Calculated properties

| Crystal | Symmetry | System | Theory | Remark | Result | lab value |
|---|---|---|---|---|---|---|
| AlFeBi2O6 | P4/mmm, no. 123 | - | SCAN | - | density of states within about 0.2 eV of the Fermi energy 0.340 states/eV per atom; spin polarisation of the electronic states near the Fermi level -99.78 %; maximum local spin moment 0.869 μ_B | - |
| Ni3TiGe2 | P6_3/mmc, no. 194 | -2.4% axial strain along [0001] at fixed cross-section | PBEsol | - | density of states within about 0.4 eV of the Fermi energy 0.677 states/eV per atom; strain energy 6.910 meV per atom; σ (uniaxial, tension positive) -7.245 GPa | - |
| B2 RuGa | Pm-3m | +1.5% biaxial strain in the (001) plane | optB88-vdW | - | lowest Γ-point phonon frequency excluding acoustic modes (imaginary reported as negative) 196.9 cm⁻¹ | - |
| Zn3MgC4N8 | R-3m, no. 166 | - | HSE06 | - | compression modulus 115 GPa | - |
| VZrHfTe6 | Cm, no. 8 | - | HSE06 | doubtful: it includes the strain energy of another functional's geometry | E_f -0.9 eV/atom | - |
| Ga4PdRu3 | R-3m, no. 166 | - | SevenNet-l3i5 (machine-learned potential) | - | elastic stiffness constant C44 30.23 GPa; νH 0.424; longitudinal wave velocity of the polycrystalline aggregate 4.621 km/s; S-wave velocity of the polycrystalline material 1.678 km/s; Debye temperature ΘD from the average sound velocity 234.1 K | - |
| In3PAs2 | I-4m2, no. 119 | - | LDA | - | E_f -0.2 eV/atom | - |
| CoAuS2 | P2/c, no. 13 | - | LDA | - | calculated Eg 0.0 eV | - |
| MnFe | Cmmm | -2.4% biaxial strain in the (010) plane | HSE12s | doubtful: the run may have ended in a false, metastable or unconverged electronic or spin state | density of states within about 0.2 eV of the Fermi energy 0.336 states/eV per atom; spin polarisation of the electronic states near the Fermi level -43.60 %; maximum local spin moment 3.619 μ_B | - |
| Mg2Cd3ZnS6 | P2/m | - | r²SCAN | - | average distance from the S site to the atoms in its nearest-neighbour shell 2.654 Å | - |
| ScSbTe3 | Cmc2_1, no. 36 | - | r2SCAN+D3(BJ) | doubtful | harmonic mean of the directional hole effective masses 0.289 m_0 | - |
| SnZnSe | P3m1, no. 156 | - | PET-MAD-S 1.6 (machine-learned potential) | - | lowest Γ-point phonon frequency excluding acoustic modes (imaginary reported as negative) 22.59 cm⁻¹ | - |
| PtFe6Ni7 | P4/mmm | at 6 GPa | r²SCAN | - | density of states within about 0.4 eV of the Fermi energy 0.713 states/eV per atom; spin polarisation of the electronic states near the Fermi level -56.31 %; maximum local spin moment 2.937 μ_B | - |
| GeCl3F3Si | C2/m | at 1 GPa | r2SCAN+rVV10+SOC | - | V/N 21 Å³/atom | - |
| Pd3Sr2O5 | Cmmm, no. 65 | pressurized to 15 GPa | PBEsol | - | calculated Eg 0.0 eV | - |
| PdSiTe | Pca2_1, no. 29 | +2% biaxial strain parallel to (100) | PBEsol | doubtful: the average over energy may be far from the value at the Fermi level itself, and can even change the other way | density of states within about 0.4 eV of the Fermi energy 0.218 states/eV per atom | - |
| RuTiZr4N6 | Amm2, no. 38 | - | PBEsol | - | E_f -1.4 eV/atom | - |
| GaCuPd2 | P4/mmm, no. 123 | +0.8% biaxial strain parallel to (001) | HISS | - | V/N 14 Å³/atom | - |
| Al4PtCoRh2 | R-3m, no. 166 | +2% biaxial strain parallel to (0001) | PBEsol | - | V/N 13 Å³/atom | - |
| Cu2CoCrO4 | P-3m1 | spins 120° spiral | PBEsol | - | ⟨dNN⟩ 1.860 Å | - |
| La2Zr2O7 (lanthanum zirconate) | Fd-3m, no. 227 | pressurized to 6 GPa | MS0 | - | V/N 14 Å³/atom | La2Zr2O7 (Fd-3m) at ambient pressure: volume = 14.26 Å³/atom (diffraction) |
| YCaPTe | R3m, no. 160 | - | SG4 | - | lowest Γ-point phonon frequency excluding acoustic modes (imaginary reported as negative) 114.4 cm⁻¹ | - |
| CaS2 (calcium disulfide) | Pna2_1, no. 33 | - | vdW-DF-C09 | - | Debye temperature ΘD from the average sound velocity 345.9 K | - |
| AlFeMn7Ta3 | P3m1, no. 156 | - | SOGGA | - | net magnetic moment μ 0.1 μB/atom | - |
| AgLa4S7 | C2/m, no. 12 | -1.2% biaxial strain parallel to (010) | PET-OMat-S (machine-learned potential) | - | V/N 25 Å³/atom | - |
| La6Al2NO | Fm-3m | -2% biaxial strain in the (110) plane | MACE-MPA-0 (machine-learned potential) | - | V/N 25 Å³/atom | - |
| Sn4GeS4Se6 | P3m1, no. 156 | +3.6% uniaxial strain parallel to [0001] | HSE06+D3 | - | a 3.696 Å; length of lattice vector c 32.20 Å; mass per unit volume 5.011 g/cm³; ⟨dNN⟩ 2.602 Å; distance from selenium to the closest atom in its first coordination shell 2.570 Å; d_max from Se to its first coordination shell 2.670 Å | - |
| Au2TeBr6 | R-3, no. 148 | - | rev-vdW-DF2 | - | average electron effective mass 0.39 m_0 | - |
| Hg3Be3SeTe5 | P3m1, no. 156 | - | SCAN+rVV10 | - | V/N 27 Å³/atom | - |
| Co3Ge | Cmcm | no spin | mBEEF | - | V/N 11 Å³/atom | - |
| ULi4O5 | I4/m, no. 87 | +2.25% biaxial strain parallel to (001) | HSE06 | - | calculated minimum direct band gap 4.225 eV; strain energy 3.911 meV per atom; mean in-plane stress σ∥ (positive = tensile) 2.568 GPa | - |
| Ni2AuZn | I4/mmm | - | PBEsol | - | lowest Γ-point phonon frequency excluding acoustic modes (imaginary reported as negative) 138.2 cm⁻¹ | - |